Within DFT (PBE), cubic barium dichloride (space group #225) is found to have an atomic volume of 33.4 Å³/atom. Experimentally, BaCl2 (Fm-3m) has a volume of 32.95 Å³/atom (diffraction).

rhombohedral ZnTiCO (space group #160) ((10-10)-plane biaxial strain: +1.5%, cell clamped out of plane) was studied in HSE06 hybrid DFT, where its theoretical minimum vertical band gap equals 1.863 eV.

trigonal tellurium was studied in DFT (PBEsol) (remark: doubtful), where its elastic stiffness constant C44 equals 46.27 GPa, its Poisson's ratio (Voigt–Reuss–Hill average) equals 0.233, its longitudinal wave velocity of the polycrystalline aggregate equals 3.211 km s⁻¹, its transverse acoustic velocity vT in polycrystalline form equals 1.894 km s⁻¹ and its ΘD (elastic) equals 197.2 K. As measured, it has a C44 of 31.4 GPa (trigonal, adiabatic), a Poisson's ratio of 0.33 (hexagonal), a longitudinal speed of sound of 2610 m/s (hexagonal, 293 K), a transverse speed of sound of 1.41 km/s (polycrystal, 98% dense, ultrasonic pulse-echo) and a Debye temperature of 153 K (low-temperature value).

Within DFT (PBE), tetragonal HfGeO4 (hafnium germanate) (space group #113) is found to have a lowest optical phonon frequency at Γ (imaginary shown as negative) of 94.86 cm^-1.

Within DFT (PBEsol), Sr2CaF6 (space group Immm) (at 15 GPa) is found to have an a of 3.809 Å, a lattice parameter b of 5.407 Å, a c-axis lattice parameter of 11.39 Å, a calculated density of 4.659 g/cm^3, a nearest-neighbor distance averaged over all atoms of 2.286 Å and a shortest center-to-vertex distance in the F coordination polyhedron of 2.256 Å.

Within PBE+U, rhombohedral Rb2Ni3SnF12 (space group #166) is found to have a heat of formation of -2.65 eV atom⁻¹.

Within PBE+D3(BJ), orthorhombic MgCd3S4 (space group #38) is found to have a theoretical minimum vertical band gap of 1.548 eV.

trigonal In3AlP3As (space group #156) ([0001] axis strained uniaxially by +0.75%) was studied in DFT (PBEsol), where its hole effective mass (harmonic mean over directions) equals 0.146 m0, its strain energy equals 0.501 meV per atom and its uniaxial tensile stress (negative in compression) equals 0.889 GPa.

Within DFT (PBEsol), tetragonal KCuNbN2 (space group #115) (under biaxial strain of +1.6% in the (100) plane) is found to have a theoretical band-gap energy of 0.00 eV.

smithsonite (zinc(II) carbonate) (space group #167) ((0001)-plane biaxial strain: +1.6%, cell clamped out of plane) was studied in r2SCAN meta-GGA, where its CBM effective mass equals 0.66 m0.

Within DFT (PBE), tetragonal RuRh4Al5 (space group #83) (remark: doubtful: it includes the strain energy of another functional's geometry) is found to have a heat of formation of -1.02 eV atom⁻¹.

orthorhombic Ti2TaMoSi4 (space group #25) (under biaxial strain of +0.75% in the (001) plane) was studied in DFT (PBEsol), where its atomic volume equals 14.9 Å³/atom.

Si7C4Ge3 (space group R3m) was studied in rev-vdW-DF2, where its atomic volume equals 14.4 Å³/atom.

Within DFT (PBE), orthorhombic K2Au2GeSe4 (space group #70) is found to have a bulk elastic modulus of 15 GPa.

Within PET-OMat-S (machine-learned potential), HfNbO4 (space group P-4m2) is found to have an arithmetic mean of the Voigt and Reuss shear moduli of 69.73 GPa, an aggregate Young's modulus Y (VRH) of 182.6 GPa, an elastic stiffness constant C11 of 344.5 GPa, an elastic stiffness constant C12 of 198.2 GPa, an elastic stiffness constant C13 of 51.71 GPa and an elastic stiffness constant C33 of 230.6 GPa.

Within MACE-MPA-0+D3(BJ) (machine-learned potential), tetragonal HgZnTe2 (space group #115) (remark: without LO-TO splitting) is found to have a highest phonon wavenumber at q = 0 (without LO–TO splitting) of 167 cm^-1.

Within PET-OMat-S (machine-learned potential), rhombohedral CrFeRh4Ge2 (space group #166) is found to have a heat of formation of -0.27 eV atom⁻¹.

Within PBE+U, orthorhombic RbCoAlF6 (space group #74) is found to have an a of 7.146 Å, a lattice parameter b of 7.255 Å and a c-axis lattice parameter of 10.24 Å.

Within DFT (PBEsol), tetragonal BaPbTi2O6 (space group #107) (under biaxial strain of +1.6% in the (001) plane) is found to have a strain energy of 4.630 meV per atom and an average in-plane stress (σxx + σyy)/2 (tensile > 0) of 3.887 GPa.

Within DFT (PBEsol), YGaN2 (space group P3m1) (-2.4% biaxial strain in the (0001) plane) is found to have an ε⊥ (normal to the (0001) plane) of 2.634 %.

Within DFT (PBE), orthorhombic Al4P3N (space group #38) is found to have an atomic volume of 17.9 Å³/atom.

Within PBE+D3, hexagonal ZnSn3 (space group #194) is found to have an atomic volume of 25.2 Å³/atom.

tetragonal PbSi4C5 (space group #82) was studied in GFN1-xTB (tight binding), where its lowest optical phonon frequency at Γ (imaginary shown as negative) equals 160.2 cm^-1.

monoclinic In5AlN4P2 (space group #8) was studied in PET-OMat-S (machine-learned potential), where its bulk elastic modulus equals 94 GPa.

Within DFT-LDA, a freestanding sheet of MoSe2 (molybdenum(IV) selenide) (uniaxial strain of -2.4% in the sheet plane, transverse to the shortest primitive vector) is found to have a theoretical minimum vertical band gap of 1.740 eV.

Within DFT-LDA, trigonal Cu2InAlO4 (space group #164) (under biaxial strain of +1.6% in the (0001) plane) is found to have a theoretical minimum vertical band gap of 1.291 eV.

Within r2SCAN meta-GGA, monoclinic In3GaP2As2 (space group #8) is found to have a theoretical band-gap energy of 0.33 eV.

cubic CO2 (carbon dioxide) (space group #227) was studied in DFT (PBE), where its arithmetic mean of the Voigt and Reuss shear moduli equals 134.2 GPa, its aggregate Young's modulus Y (VRH) equals 332.5 GPa, its elastic stiffness constant C11 equals 334.2 GPa, its elastic stiffness constant C12 equals 150.8 GPa and its elastic stiffness constant C44 equals 173.3 GPa. When CO2 (solid, Pa-3) is measured, the Young's modulus is 13.12 GPa (80 K).

hexagonal LaCrGe3 (space group #194) (under biaxial strain of -1.5% in the (11-20) plane) was studied in DFT (PBE), where its atomic volume equals 18.8 Å³/atom. In experiments on unstrained LaCrGe3 (P63/mmc), the volume is 19.20 Å³/atom (295 K, diffraction).

Within DFT (PBE), FeNiB2 (space group Imma) (+4.5% biaxial strain in the (001) plane, other dimensions held) is found to have a near-Fermi-level density of states (DOS, window half-width ≈ 0.2 eV) of 0.449 states/eV per atom, a DOS spin polarization near EF of -51.38 % and a largest single-site spin moment (m_max) of 1.017 Bohr magnetons.

hexagonal CoPd (space group #187) was studied in SevenNet-0 (machine-learned potential), where its atomic volume equals 13.5 Å³/atom.

Within WC, double perovskite Ba2NiMoO6 (space group Fm-3m) is found to have a largest single-site spin moment (m_max) of 1.585 Bohr magnetons. Measurements on Ba2NiMoO6 (Fm-3m) find an ordered moment of 2.04 μB (for Ni, by neutron diffraction, on a powder).